When krypton [#194] (at 8 GPa) is calculated with r2SCAN+D3(BJ), the mean atomic volume is 28.4 Å³ per atom. We ran PET-OMat-S (machine-learned potential) on intermetallic Ru3NiAl4 [#65] and found that its mean atomic volume is 13.2 Å³ per atom. When hafnium nitride [#189] (-3% biaxial strain in the (0001) plane) is calculated with SOGGA, the mean atomic volume is 11.8 Å³ per atom. When unstrained HfN (Fm-3m) is measured, the volume is 11.53 Å³/atom (diffraction). When FeTi2Si2 (iron titanium silicide) [#127] is calculated with GGA-PBEsol, the mean atomic volume is 13.5 Å³ per atom. We ran GGA-PBEsol on intermetallic Rh4Co5 [#139] and found that its mean atomic volume is 11.9 Å³ per atom. We ran rVV10 on Sb3S2 [#139] and found that its mean atomic volume is 25.6 Å³ per atom. We ran PET-MAD-S 1.6 (machine-learned potential) on Ti5Te4 (titanium telluride) [#87] (-1% uniaxial strain along [110]) and found that its mean atomic volume is 21.7 Å³ per atom. As measured, unstrained Ti5Te4 (I4/m) has a volume of 21.65 Å³/atom (diffraction). When HgAlSbS [#160] is calculated with PET-OMat-S (machine-learned potential), the mean atomic volume is 28.7 Å³ per atom. We ran SevenNet-0 (machine-learned potential) on D022 VPt3 [#139] (-2% uniaxial strain along [001]) and found that its mean atomic volume is 15.0 Å³ per atom. When unstrained VPt3 (I4/mmm) is measured, the volume is 14.36 Å³/atom (diffraction). When wurtzite InAs [P63mc] (+1% uniaxial strain along [0001]) is calculated with GFN1-xTB (tight binding), the mean atomic volume is 28.2 Å³ per atom. As measured, unstrained InAs (F-43m) has a volume of 27.79 Å³/atom (diffraction). We ran SCAN+rVV10 on TiMoSe4 (titanium molybdenum selenide) [#35] and found that its mean atomic volume is 21.5 Å³ per atom. When Fr2NiF6 (francium nickel fluoride) [#225] (-0.75% biaxial strain in the (001) plane) is calculated with PET-MAD-S 1.6 (machine-learned potential), the mean atomic volume is 19.9 Å³ per atom. We ran r²SCAN on calcite-type indium borate (-1% uniaxial strain along [1-100]) and found that its mean atomic volume is 10.5 Å³ per atom. When unstrained InBO3 (R-3c) is measured, the volume is 10.36 Å³/atom (296 K, diffraction). We ran GGA-PBEsol on intermetallic AuNi5 [#12] (at 16 GPa) and found that its mean atomic volume is 10.9 Å³ per atom. We ran r2SCAN+D3(BJ) on Hf3S2Se2Te2 [#156] and found that its mean atomic volume is 25.9 Å³ per atom. When Sr2WTiO6 (strontium tungsten titanium oxide) [#12] (-1.6% uniaxial strain along [100]) is calculated with HISS, the mean atomic volume is 12.0 Å³ per atom.